DFT results

When unstrained LaO4V (P21/c) is measured, the volume is 13.90 Å³/atom (293 K, diffraction). Calculations on tetragonal LaO4V (#141) (+1% uniaxial strain along [100]) with SevenNet-l3i5 (machine-learned potential) yield a volume per atom of 16 Å3/atom.

With rev-vdW-DF2, we obtain for Hf2Se6Ti (#12) (+1% uniaxial strain along [010]) a volume per atom of 24 Å3/atom.

Calculations on PtSi4Zr4 (#12) with PET-OMat-S (machine-learned potential) yield a volume per atom of 17 Å3/atom.

Calculations on C8H7ClO2Ru (#2) with PET-MAD-S 1.6+D3(BJ) (machine-learned potential) yield a volume per atom of 11 Å3/atom.

Calculations on Ba2PtCu (R3m) (-1.5% biaxial strain in the (0001) plane) with DFT-LDA yield a volume per atom of 33 Å3/atom.

Calculations on Ba4Pd (#221) with HSE06 hybrid DFT yield a volume per atom of 55 Å3/atom.

Calculations on NbNi4 (#87) with DFT-LDA yield a volume per atom of 11 Å3/atom.

With HSE06 hybrid DFT, we obtain for CrNb6OsRu4 (#71) a volume per atom of 15 Å3/atom.

With r2SCAN meta-GGA, we obtain for As4Sc5Se (#71) a volume per atom of 21 Å3/atom.

With MACE-MPA-0 (machine-learned potential), we obtain for Gd2OSc2 (#123) (at 8 GPa) a volume per atom of 20 Å3/atom.

With r2SCAN meta-GGA, we obtain for ZrGe5As8 (I-4) a volume per atom of 22 Å3/atom.

Calculations on BaNi2Ge (P63/mmc) with HSE06 hybrid DFT yield a volume per atom of 20 Å3/atom.